DFT results

Compound & Symmetry & measured & Theory & Remark & Total magnetic moment per formula unit [Bohr magnetons] & Highest magnetic moment on any atom [Bohr magnetons] \\
\hline
Co3B & Pnma, No. 62 & ordered moment = 1.116 μB (for Co, saturation magnetization) & optB88-vdW//rev-vdW-DF2 & a lower electronic state may exist; only collinear orders in a small cell were searched & 3.4 & 1.18 \\
Ti7Cl16 & Pnnm, No. 58 & - & optB88-vdW//rev-vdW-DF2 & open d shells are described poorly without a U; only collinear orders in a small cell were searched & 0.00 & 1.34 \\
V4Zn5 & I4/mmm, No. 139 & - & r²SCAN+rVV10//rev-vdW-DF2 & only collinear orders in a small cell were searched & 0.00 & 0.70 \\
C15 HfZn2 & - & - & rev-vdW-DF2 & only collinear orders in a small cell were searched & 0.62 & 0.50 \\
MoF5 & C2/m, No. 12 & - & RPBE//rev-vdW-DF2 & has imaginary modes; open d shells are described poorly without a U; only collinear orders in a small cell were searched & 0.00 & 0.74 \\
CdI2-type CoBr2 & - & ordered moment = 2.8 μB (for Co, by neutron diffraction) & rev-vdW-DF2 & open d shells are described poorly without a U; only collinear orders in a small cell were searched & 3 & 2.46 \\
NbI3 & P6_3/mcm, No. 193 & - & RPBE//rev-vdW-DF2 & has imaginary modes; open d shells are described poorly without a U; only collinear orders in a small cell were searched & 0.00 & 1.06 \\
Hf5Al3 & P6_3/mcm, No. 193 & - & r²SCAN+rVV10//rev-vdW-DF2 & has imaginary modes; only collinear orders in a small cell were searched & 0.69 & 0.20 \\
rhombohedral VI3 & - & - & optB88-vdW//rev-vdW-DF2 & open d shells are described poorly without a U; only collinear orders in a small cell were searched & 2 & 2.08 \\